First-principles data

| Formula | Space group | Theory | Result | measured |
|---|---|---|---|---|
| ordered Ge0.75Si0.25O2 | Immm | DFT-HSE06 | calculated smallest valence-to-conduction band separation at the same k-point 4.47 eV | - |
| 2H-BaNiO3 | P63/mmc | DFT-HSE06 | calculated smallest valence-to-conduction band separation at the same k-point 3.25 eV | - |
| SrTiO3 | R3m | DFT-r2SCAN | calculated smallest valence-to-conduction band separation at the same k-point 2.83 eV | SrTiO3 (cubic perovskite, Pm-3m): smallest direct gap 3.75 eV (Γ-Γ) |
| Y2W3O12 | Pba2 | r2SCAN0 | calculated smallest valence-to-conduction band separation at the same k-point 6.97 eV; crystallographic density Dx 5.42 g/cc; decomposition energy (negative if stable) 20 meV per atom | Y2W3O12 (Pbcn): density 4.4 g/cm³ |
| Al4O3(AsO4)2 | P-1 | DFT-HSE06 | calculated smallest valence-to-conduction band separation at the same k-point 4.76 eV | - |
| ZrTiRu2Rh2Al2 | I-42d | DFT-HSE06 | calculated smallest valence-to-conduction band separation at the same k-point 0.37 eV; crystallographic density Dx 8.64 g/cc; decomposition energy (negative if stable) 11 meV per atom | - |
| La2ThO4Te | P4/mmm | r2SCAN+rVV10 | calculated smallest valence-to-conduction band separation at the same k-point 2.45 eV | - |
| V2O5 | Cmm2 | r2SCAN+U+rVV10 | calculated smallest valence-to-conduction band separation at the same k-point 2.27 eV | V2O5 (Pmmn): smallest direct gap 2.3 eV (powder, diffuse reflectance) |
| WSeS | P-3m1 | DFT-HSE06 | calculated smallest valence-to-conduction band separation at the same k-point 1.22 eV | WSeS (alloy, P63/mmc): optical gap 1.77 eV (1 layer, micro-photoluminescence peak) |
| KIrO2 | P63/mmc | DFT-HSE06 | calculated smallest valence-to-conduction band separation at the same k-point 3.66 eV | - |
| thiospinel CoRh2S4 | - | DFT-HSE06 | calculated smallest valence-to-conduction band separation at the same k-point 1.50 eV | - |
| ordered Ga0.25Al0.75As | P3m1 | DFT-HSE06 | calculated smallest valence-to-conduction band separation at the same k-point 2.08 eV; calculated band gap including spin-orbit coupling 1.81 eV | Ga0.25Al0.75As (alloy, F-43m): smallest direct gap 2.42 eV (300 K, Schottky barrier photoresponse), band gap 2.0 eV (300 K, indirect, Schottky barrier photoresponse) |
| MgS2O6Cl2 | P-3 | DFT-HSE06 | calculated smallest valence-to-conduction band separation at the same k-point 6.48 eV | - |
| CaB2O4 | P21/c | DFT-HSE06 | calculated smallest valence-to-conduction band separation at the same k-point 8.49 eV | - |
| Ba6LaY(BO3)6 | R-3 | DFT-HSE06 | calculated smallest valence-to-conduction band separation at the same k-point 6.37 eV; calculated band gap including spin-orbit coupling 6.35 eV | - |
| Ba6CoSc2Ta3O18 | R-3m | DFT-HSE06 | calculated smallest valence-to-conduction band separation at the same k-point 4.56 eV; calculated band gap including spin-orbit coupling 4.49 eV | - |
| GaSBr | P3m1 | HSE06+D3 | calculated smallest valence-to-conduction band separation at the same k-point 2.62 eV; calculated band gap including spin-orbit coupling 2.43 eV; crystallographic density Dx 4.12 g/cc; decomposition energy (negative if stable) 17 meV per atom | - |
| Tl4ZrTi2O8 | C2/m | r2SCANh | calculated smallest valence-to-conduction band separation at the same k-point 3.11 eV; calculated band gap including spin-orbit coupling 3.05 eV; crystallographic density Dx 6.51 g/cc; decomposition energy (negative if stable) 76 meV per atom | - |
| ZnZrO3 | R-3c | DFT-HSE06 | calculated smallest valence-to-conduction band separation at the same k-point 5.43 eV | - |
| ordered Ga0.25Al0.75N | Pmn21 | DFT-HSE06 | calculated smallest valence-to-conduction band separation at the same k-point 4.97 eV; calculated band gap including spin-orbit coupling 4.96 eV | Ga0.25Al0.75N (alloy, wurtzite, P63mc): band gap 5.25 eV (film, 300 K, deep-UV photoluminescence) |
| AuSbTe | P212121 | DFT-HSE06 | calculated smallest valence-to-conduction band separation at the same k-point 0.59 eV | - |
| Rb3Tl4Br7 | Cmmm | DFT-HSE06 | calculated smallest valence-to-conduction band separation at the same k-point 3.53 eV; calculated band gap including spin-orbit coupling 2.84 eV | - |
| GaAlH4SeSBrCl5 | P1 | DFT-HSE06 | calculated smallest valence-to-conduction band separation at the same k-point 5.27 eV | - |
| PtSbAs | P213 | DFT-HSE06 | calculated smallest valence-to-conduction band separation at the same k-point 0.79 eV | - |